DFT results

DFT-HSE06 predicts that schafarzikite-type ZnSb2O4 has a theoretical direct gap Eg^dir of 3.68 eV and a theoretical band gap including spin-orbit coupling of 3.64 eV.
DFT-HSE06 gives cotunnite-type BaF2 a theoretical direct gap Eg^dir of 9.14 eV and a theoretical band gap including spin-orbit coupling of 9.10 eV. Experiment gives BaF2 (Fm-3m) a smallest direct gap of 11.0 eV (far-UV reflectance) and a band gap of 10.5 eV.
DFT-HSE06 predicts that orthorhombic potassium gallium antimonide (KGaSb4) (Pnma) has a theoretical direct gap Eg^dir of 0.76 eV.
DFT-HSE06 predicts that AgCuZnSnSe4 (I-4) has a theoretical direct gap Eg^dir of 0.77 eV and a theoretical band gap including spin-orbit coupling of 0.69 eV. Measurements on AgCuZnSnSe4 (alloy, I-4) find a band gap of 1.12 eV (film).
DFT-HSE06 predicts that Al2HfO5 (Cmcm) has a theoretical direct gap Eg^dir of 6.82 eV and a theoretical band gap including spin-orbit coupling of 6.82 eV.
r2SCAN+rVV10 predicts that K3TeF7 (P4/mbm) has a theoretical direct gap Eg^dir of 4.23 eV.
DFT-HSE06 predicts that Ba3Sb2O8 (R-3m) has a theoretical direct gap Eg^dir of 4.64 eV and a theoretical band gap including spin-orbit coupling of 4.62 eV.
DFT-HSE06 gives MgV2O5 (Cmcm) a theoretical direct gap Eg^dir of 3.85 eV.
DFT-HSE06 gives trigonal barium niobium oxide (Ba4Nb2O9) (P321) a theoretical direct gap Eg^dir of 5.25 eV and a theoretical band gap including spin-orbit coupling of 5.18 eV.
HSE06+D3 predicts that Bi4GeTe7 (P-3m1) has a theoretical direct gap Eg^dir of 0.73 eV, a theoretical band gap including spin-orbit coupling of 0.12 eV, a ρ of 8.00 g/cm³ and an energy relative to competing phases of 4 meV/atom. In the lab, it shows a band gap of 0.21 eV (electrical resistivity), a band gap of 0.21 eV (powder, temperature dependence of resistivity in the intrinsic region) and a density of 7.61 g/cm³ (hexagonal).
r2SCANh gives orthorhombic zinc tin oxide (ZnSn2O5) (Cmcm) a theoretical direct gap Eg^dir of 2.81 eV, a theoretical band gap including spin-orbit coupling of 2.59 eV, a ρ of 6.15 g/cm³ and an energy relative to competing phases of 87 meV/atom.
DFT-HSE06 gives CIPS (CuInP2S6) (Cc) a theoretical direct gap Eg^dir of 2.70 eV and a theoretical band gap including spin-orbit coupling of 2.68 eV.